Computed values

- Na2Zn2S3 [P21/c], (010) surface, 10.6 Å film: DFT-PBEsol computed band gap 2.33 eV; vs expt.: bulk Na2Zn2S3 (C2/c): band gap 3.6 eV (powder, diffuse reflectance)
- Cr2 S1 Si2 Te5, atomically thin sheet: DFT-HSE06 (remark: doubtful) ionization energy 5.58 eV
- KLaC2O6 [Cm]: PBE+D4 (remark: doubtful: it includes the strain energy of another functional's geometry) energy of formation -2.15 eV/atom
- Na7Al3O8 [P-1], neutral Na vacancy (site 7 of 7), 36-atom cell: r2SCAN+rVV10 net spin moment of the cell 1 μB, largest spin moment on one atom 0.169 μB
- As1 Ga3 P1 Sb1 [P3m1]: MACE-MPA-0 (machine-learned potential) bulk modulus 58 GPa
- SiO2 (silica) [C2221], neutral F interstitial (F_i), 36-atom cell: DFT (LDA) largest shift of a host atom 0.586 Å
- (11-20)-oriented Ag1 Cr1 Se1 Te1 surface [R3m], 3.8 Å film: DFT (LDA) surface energy 0.49 J/m2
- (11-20)-oriented C1 Ge4 Si3 surface [R3m], 3.7 Å film: DFT-PBEsol electron affinity 4.32 eV